Q: What does r²SCAN give for KRh2SbTe3 [Pm]?
A: The average volume per atom is 31.1 A^3/atom.

Q: What does r²SCAN give for KBaY(BO3)2 [R3m]?
A: The average volume per atom is 13.7 A^3/atom.

Task: estimate the PBE result for KLaTiO4 [P4/nmm].
Answer: average volume per atom 14.5 A^3/atom
Experimentally, it has a volume of 14.20 Å³/atom (298 K, diffraction).

Q: What does r²SCAN give for NaSc(CO3)2 [R-3]?
A: The average volume per atom is 11.0 A^3/atom.

Task: estimate the r²SCAN result for Cs2LuScO4 [P-3m1].
Answer: average volume per atom 16.9 A^3/atom

Q: What does r²SCAN give for Mg2MnPCl3 [P3m1]?
A: The average volume per atom is 21.7 A^3/atom.

Task: estimate the r2SCAN+rVV10 result for CsPbF3 (cesium lead fluoride) [R-3c].
Answer: average volume per atom 21.8 A^3/atom
Measurements on CsPbF3 (Pm-3m) find a volume of 21.77 Å³/atom (diffraction).

Task: estimate the PBE result for PdCl2 (palladium(II) chloride) [R3m].
Answer: average volume per atom 35.1 A^3/atom
As measured, PdCl2 (Pnnm) has a volume of 23.33 Å³/atom (diffraction).

Task: estimate the PBE result for Ta2IrB2 [Pnnm] (no spin).
Answer: average volume per atom 12.0 A^3/atom

Q: What does HSE06 give for SnReF8 [P4/mmm]?
A: The average volume per atom is 13.4 A^3/atom.

Task: estimate the r²SCAN result for YNi2Ge2As [I4/mmm] (no spin).
Answer: average volume per atom 16.2 A^3/atom

Task: estimate the r²SCAN result for CsCr2F6 [C2].
Answer: average volume per atom 18.1 A^3/atom

Q: What does r2SCAN+rVV10 give for AgInTe2 (silver indium telluride) [Pna21]?
A: The average volume per atom is 33.5 A^3/atom.
Measurements on AgInTe2 (I-42d) find a volume of 33.02 Å³/atom (diffraction).

Task: estimate the r²SCAN result for polarite (Pd2PbBi).
Answer: average volume per atom 21.2 A^3/atom

Task: estimate the r²SCAN result for CdMn3S4 [P-43m].
Answer: average volume per atom 22.4 A^3/atom

Q: What does PBE give for TlNi2Se2 [I4/mmm]?
A: The average volume per atom is 20.6 A^3/atom.
Experimentally, it has a volume of 20.28 Å³/atom (diffraction).